Computed values

Th2FeSb2 (thorium iron antimonide) (space group Pn-3m, cubic)
functional: DFT-r2SCAN
crystal density: 9.22 g/cm³
E_compound − E_competing phases: 212 meV per atom
atomisation energy per atom: 4.99 eV atom⁻¹
density of states at the Fermi energy: 0.38 per eV per atom

spinel silver molybdate
functional: DFT-r2SCAN
volume per atom: 14 A^3/atom
measured: volume 14.45 Å³/atom (298 K, diffraction)